Crystal	Space group	Case	Method	Remark	Result	expt.
CdSnGa4O8	F-43m	-	MACE-MPA-0 (machine-learned potential)	without LO-TO splitting	highest-frequency Γ mode without LO–TO splitting 604 cm^-1	-
TeZn	No. 186	-1% biaxial strain in the (0001) plane	LDA	-	E(ε) − E(0) 1.799 meV per atom; average in-plane stress (tensile positive) -1.044 GPa	-
Si3Sn	No. 156	-	revPBE	-	cell volume per atom 24.3 Å3/atom	-
CoLaO3	No. 74	-4.5% biaxial strain in the (010) plane	PBEsol	-	a-axis length 5.097 angstrom; lattice parameter b 7.994 angstrom; cell length c 5.191 angstrom; crystallographic density Dx 7.720 g/cc; avg. NN distance rNN 1.983 angstrom; minimum first-shell distance around Co 1.844 angstrom	unstrained CoLaO3 (perovskite, R-3c): density 7.3 g/cm³ (from unit-cell volume)
InNaO2	No. 166	-	PBE	-	cell volume per atom 12.9 Å3/atom	-
HfMoN2	No. 156	-0.8% biaxial strain in the (0001) plane	PBEsol	-	a-axis length 2.915 angstrom; cell length c 17.24 angstrom; crystallographic density Dx 11.88 g/cc; avg. NN distance rNN 2.202 angstrom; minimum first-shell distance around Mo 2.181 angstrom; longest Mo–X distance (X = first-shell neighbor) 2.189 angstrom	-
Ta2VC3	P-3m1	-	RPBE	doubtful: it includes the strain energy of another functional's geometry	E_form -0.59 eV per atom	-
Ga3In5Te8	No. 5	-0.8% biaxial strain in the (100) plane	PBEsol	-	cell volume per atom 29.0 Å3/atom	-
AgCoCuIn	No. 216	at 10 GPa	LDA (VWN)	-	N(E) within ~0.2 eV of EF 0.619 states/eV per atom; Fermi velocity averaged over the Fermi surface 4.695 10⁵ m/s; near-EF spin polarization -6.92 %; largest single-site spin moment (m_max) 0.350 μB	-
InGa2AlO6	Cm	-	MACE-MPA-0 (machine-learned potential)	-	Hill shear modulus 61.23 GPa; isotropic Young's modulus in the Voigt–Reuss–Hill (VRH) scheme 160.7 GPa; isotropic Poisson ratio (VRH) 0.312; aggregate compressional wave velocity VP 6.429 km s⁻¹; shear sound speed (polycrystalline) 3.362 km s⁻¹; θD from elastic constants 495.2 K	-
AlGaIn2N4	No. 8	-	PBEsol	-	harmonic mean of the directional hole effective masses 0.282 m0	-
C	-	2D form	LDA	-	theoretical E_gap 0.00 eV	-
Hf2ZrS2Se4	-	sheet, +2.25% uniaxial strain in its plane, at right angles to a shortest lattice vector	PBEsol	-	min. optical phonon freq. at Γ (imag. as negative) 49.70 cm^-1	-
Ge2NdNi2	No. 139	-	PBE	-	net spin moment 0.72 μB/atom	-
AsTeTh	No. 129	-	r2SCAN	-	bulk modulus B 78 GPa	-
GeSSb2Te3	-	2D form, +0.8% uniaxial strain along a shortest lattice vector	HSE06	-	theoretical direct band gap 0.709 eV	-
GeSe4Sn3	No. 6	-	HSE06@PBE	-	theoretical E_gap 0.91 eV	-
SZr	No. 129	-1.5% biaxial strain in the (001) plane	LDA	-	cell volume per atom 16.7 Å3/atom	unstrained SZr (P4/nmm): volume 19.88 Å³/atom (diffraction)
AsGa5P2Sb2	No. 8	-4.5% uniaxial strain along [001]	SevenNet-0 (machine-learned potential)	-	cell volume per atom 24.0 Å3/atom	-
CoGe2Mn2Ni	No. 187	-1% biaxial strain in the (0001) plane	PBEsol	-	strain component in the direction normal to (0001) 0.626 %	-
CoFePdPt	No. 47	-	MACE-MPA-0 (machine-learned potential)	-	cell volume per atom 13.8 Å3/atom	-
Ge5Si5Sn2	No. 1	+0.75% shear strain between [010] and [001]	PBEsol	doubtful: it relaxed to a cell whose proportions differ from the given one's by over 8%	E(ε) − E(0) 0.150 meV per atom; tangential stress 0.252 GPa	-
S2SeSn3	No. 164	-	r2SCAN	-	E_form -0.41 eV per atom	-
alpha-NaS	P-62m	+1.6% biaxial strain in the (0001) plane	PET-OMAD-S+D3(BJ) (machine-learned potential)	-	E(ε) − E(0) 2.417 meV per atom; average in-plane stress (tensile positive) 1.109 GPa	-
Ge2As2Te5	P-3m1	-2.4% biaxial strain in the (0001) plane	LDA	doubtful: the gap is so narrow that the bands may be crossed or inverted	theoretical direct band gap 0.425 eV	-
As2GaIn4Sb3	No. 8	-	PBEsol	-	cell volume per atom 30.8 Å3/atom	-
Hg3PbSe2Te2	No. 8	-	MACE-MPA-0 (machine-learned potential)	without LO-TO splitting	highest-frequency Γ mode without LO–TO splitting 128 cm^-1	-
Sc2InAl2N5	R-3m	+1.5% shear strain between [11-20] and [1-100]	PBE	-	theoretical direct band gap 1.645 eV	-
GeHfN8Si4	No. 82	+0.5% uniaxial strain along [001]	PBEsol	-	cell volume per atom 10.7 Å3/atom	-
Al2Ga3N2Sb3	No. 8	-	PET-OMat-S (machine-learned potential)	-	E_form -0.15 eV per atom	-
GaLaO6Y2	No. 156	-	MACE-MPA-0 (machine-learned potential)	without LO-TO splitting	highest-frequency Γ mode without LO–TO splitting 560 cm^-1	-
B2NP	-	2D form, -1.5% biaxial strain in its plane	r2SCAN	without LO-TO splitting	highest-frequency Γ mode without LO–TO splitting 1321 cm^-1	-